First-principles data

We ran r²SCAN+rVV10 on the (001) surface of Sn2OS [P4/nmm] and found that its semilocal ionisation energy is 4.60 eV and its semilocal electron affinity is 3.28 eV.
When tetragonal K$_{2}$Na$_{2}$Mg$_{3}$H$_{10}$ [I4/mmm] is calculated with r2SCAN, the density is 1.58 g/cm³ and the cohesive energy is 2.20 eV/atom.
We ran r²SCANh on chalcopyrite silver indium ditelluride and found that its volume is 33.9 Å³ per atom. Experiment gives AgInTe2 (I-42d) a volume of 33.02 Å³/atom (diffraction).
When rhombohedral Rh$_{3}$TeS [R3] is calculated with r2SCAN, the density is 8.82 g/cm³, the energy above competing phases is 119 meV/atom, the cohesive energy is 4.59 eV/atom and the states at Fermi level is 0.66 per eV per atom.